Simulation summary

HSE run on tetragonal PbTiO3 (P4mm) finished: calculated band gap = 2.90 eV
revPBE+D3(BJ) run on zincblende cadmium telluride (F-43m, #216) finished: shear modulus (Hill average) = 12.14 GPa, Young's modulus (Hill average) = 33.32 GPa, elastic constant C11 = 52.77 GPa, elastic constant C12 = 38.90 GPa, elastic constant C44 = 17.65 GPa [observed: shear modulus 14.2 GPa, Young's modulus 37 GPa (zincblende), C11 53.51 GPa (zincblende, 298 K), C12 36.8 GPa (298 K), C44 19.94 GPa (zincblende, 298 K)]
PBE+D4 run on ZnIn2Se4 (Fd-3m) finished: volume = 25.1 Å³ per atom [observed: ZnIn2Se4 (I-4): volume 26.60 Å³/atom (diffraction)]
GGA-PBEsol run on B2 MnNi (Pm-3m), on the lattice of MnZn finished: bulk modulus = 119 GPa
r²SCAN run on KZnVF7 (Cmcm, #63) finished: net magnetic moment = 0.10 μB per atom
LDA run on ScInGeS (P3m1, #156) finished: volume = 23.3 Å³ per atom
GGA-PBE run on Bi2TiWO8 (C2, #5), uniaxially strained by +2.4% along [010], zero transverse strain finished: mean electron effective mass = 0.88 electron masses
MACE-MPA-0 (machine-learned potential) run on Ga2Al2GeO8 (C2/m, #12) finished: shear modulus (Hill average) = 79.05 GPa, Young's modulus (Hill average) = 203.8 GPa, Poisson's ratio (Hill average) = 0.289, longitudinal speed of sound in a polycrystal = 7.587 km/s, transverse speed of sound in a polycrystal = 4.133 km/s, elastic Debye temperature = 619.5 K